Simulation summary

diamond cubic Si, F_{Si}, 1 in 32
functional: LC-ωPBE
calculated widest band gap in the vicinity of the Fermi level: 4.747 eV
calculated gap between the highest occupied and lowest unoccupied levels: 4.747 eV
net spin magnetization integrated over the cell: 1 μB
highest spin magnetic moment among all atomic sites: 0.281 μB
observed: undoped Si (diamond cubic, Fd-3m): band gap 1.12 eV (300 K, absorptance spectroscopy with Tauc analysis)